Computed values

BaPbAl4S8 (space group P422), -3% biaxial strain in the (100) plane by DFT-r2SCAN → elastic strain energy 13.82 meV atom⁻¹, mean in-plane normal stress in the tension-positive convention -3.077 GPa
C15 Laves phase V2Ta by DFT-PBEsol → DOS within ~0.2 eV of EF 1.514 states/eV per atom, Voigt–Reuss–Hill shear modulus 40.29 GPa, Hill Young's modulus EH 113.7 GPa, single-crystal elastic constant C11 277.3 GPa, single-crystal elastic constant C12 180.1 GPa, single-crystal elastic constant C44 35.52 GPa [measured: shear modulus = 47.8 GPa (10 K, resonant ultrasound spectroscopy); V2Ta (alloy, Im-3m): Young's modulus = 143.8 GPa (295 K, resonant ultrasound spectroscopy)]